{"compound": "tetragonal KScSn2O6", "space_group": "P4/mmm, No. 123", "method": "r2SCAN meta-GGA", "remark": "doubtful: it includes the strain energy of another functional's geometry", "formation energy [eV per atom]": -2.12}
{"compound": "TiTaTe4", "space_group": "P-3m1", "method": "rev-vdW-DF2", "formation energy [eV per atom]": -0.51}
{"compound": "cubic BaZrO3", "space_group": "Pm-3m", "method": "DFT (PBE)", "formation energy [eV per atom]": -3.49, "observed": "formation enthalpy -1780 kJ/mol (298 K, Barin's thermochemical tables)"}
{"compound": "YScInN3", "space_group": "Cm", "method": "r2SCAN meta-GGA", "formation energy [eV per atom]": -1.35}
{"compound": "rhombohedral ZrTaCN", "space_group": "R3m, No. 160", "method": "DFT-LDA", "formation energy [eV per atom]": -1.49}
{"compound": "rhombohedral Nb6CoZn6", "space_group": "R-3m, No. 166", "method": "DFT (PBE)", "formation energy [eV per atom]": -0.10}
{"compound": "monoclinic Hf2Zr5CN6", "space_group": "Cm, No. 8", "method": "PET-OMat-S (machine-learned potential)", "formation energy [eV per atom]": -1.72}
{"compound": "hexagonal Fe6AgP4", "space_group": "P-6m2, No. 187", "method": "DFT (PBE)", "formation energy [eV per atom]": -0.39}